| compound | space group | case | observed | method | remark | result |
|---|---|---|---|---|---|---|
| layered lithium nickel oxide | - | - | formation enthalpy -593.2 kJ/mol (powder, 298 K, high-temperature oxide melt drop solution calorimetry) | DFT (PBE) | doubtful: it includes the strain energy of another functional's geometry | heat of formation -1.3 eV per atom |
| copper silver selenide | P4/nmm, no. 129 | +1.5% uniaxial strain along [110], other dimensions held | - | DFT (PBEsol) | - | E_strained − E_unstrained 1.037 meV/atom; uniaxial stress σ (positive in tension) 1.420 GPa |
| Mg1 O6 Zn5 | Cm, no. 8 | -2.4% uniaxial strain along [100] | - | rigid-ion Morse (force field) | - | E_strained − E_unstrained 2.075 meV/atom; uniaxial stress σ (positive in tension) -2.317 GPa |
| Hf1 O8 Ti3 | C2/m, no. 12 | +2.4% shear strain between [001] and [010] | - | HSE06 hybrid DFT | - | calculated direct band gap 3.405 eV |
| In1 La1 Te3 | P3m1, no. 156 | - | - | MACE-MPA-0+D3(BJ) (machine-learned potential) | - | C44 11.88 GPa; ν (Hill average) 0.394 |
| P1 Pb1 Se3 | - | two-dimensional structure, on the lattice of PbPTe3 | - | DFT (PBEsol) | - | calculated Eg 1.0 eV |
| In1 N4 Sc1 Y2 | Cccm, no. 66 | - | - | PET-OMat-S+D3(BJ) (machine-learned potential) | - | transverse elastic wave velocity in the polycrystal 4.233 km s⁻¹; Debye temperature (elastic) 590.1 K |
| Cs1 Fe2 O5 Rb3 | C2/c, no. 15 | - | - | r2SCAN meta-GGA | - | largest on-site spin moment 3.840 μ_B |
| Ga1 In2 N5 Sc2 | R3m, no. 160 | - | - | DFT (PBEsol) | - | calculated Eg 1.0 eV |
| S1 Se1 Zr1 | P3m1, no. 156 | - | - | DFT-LDA | doubtful: the gap is so narrow that the bands may be inverted | reciprocal of the direction-averaged inverse hole effective mass 0.349 m_e |
| rutile titanium dioxide | - | +1% biaxial strain in the (001) plane, other dimensions held | unstrained TiO2 (rutile, P42/mnm): band gap 3.0 eV | GW (G0W0@PBEsol) | - | calculated Eg 3.2 eV |
| yttrium niobate | P-4m2, no. 115 | - | YNbO4 (C2/c): band gap 4.1 eV (powder, absorption edge and luminescence excitation) | RPBE | - | calculated Eg 1.6 eV |
| Mo3 S5 Te1 | - | two-dimensional structure, +2% biaxial strain in its plane | - | DFT (PBE) | - | reciprocal of the direction-averaged inverse hole effective mass 2.486 m_e; E_strained − E_unstrained 10.09 meV/atom; mean in-plane stress (σxx + σyy)/2 (negative in compression) 2.740 N/m |
| fcc copper | - | - | bulk modulus 139 GPa (single crystal, from elastic constants) | DFT (PBEsol) | doubtful | bulk elastic modulus 180 GPa |
| Se1 Te2 Zn3 | I-4m2, no. 119 | - | - | r2SCAN meta-GGA | - | atomic volume 26 Å3/atom |
| Ge1 N2 Sn1 | R-3m, no. 166 | - | - | r2SCAN meta-GGA | - | lattice parameter along the a axis 3.289 angstrom; lattice parameter c 16.57 angstrom; density ρ 7.035 g/cm³; nearest-neighbor distance averaged over all atoms 2.297 angstrom; shortest center-to-vertex distance in the N coordination polyhedron 2.241 angstrom; d_max from N to its first coordination shell 2.466 angstrom |
| Bi1 O6 Sn2 Ta1 | Amm2, no. 38 | - | - | HSE06@PBE | - | calculated direct band gap 3.434 eV |
| GaAl2N3 | Cm | - | - | SevenNet-l3i5 (machine-learned potential) | - | atomic volume 11 Å3/atom |
| SbBAs2 | P-3m1 | - | - | DFT-LDA | - | N(E) within ~0.2 eV of EF 0.324 states/eV per atom |
| Hf1 O9 Sr3 Ti2 | P4/mmm, no. 123 | -0.5% biaxial strain in the (100) plane | - | r2SCAN meta-GGA | - | electron band mass 0.67 m_e |
| Hg1 Pb4 Se6 Sn1 | P-3m1, no. 164 | - | - | r2SCAN+rVV10 | doubtful | electron band mass 0.15 m_e |
| Ge1 O4 Si1 | C2, no. 5 | -0.5% uniaxial strain along [001] | - | DFT (PBEsol) | - | calculated direct band gap 4.133 eV |
| Br2 Cl1 Cs1 Pb1 | P4/mmm, no. 123 | +1.6% biaxial strain in the (100) plane | - | DFT (PBEsol) | - | reciprocal of the direction-averaged inverse hole effective mass 0.162 m_e; E_strained − E_unstrained 3.313 meV/atom; mean in-plane stress σ∥ (positive = tensile) 0.871 GPa |
| LaAlO3 | Imma | at 2 GPa | - | DFT (PBEsol) | - | d_max from Al to its first coordination shell 1.893 angstrom; ΔV/V -0.990 % |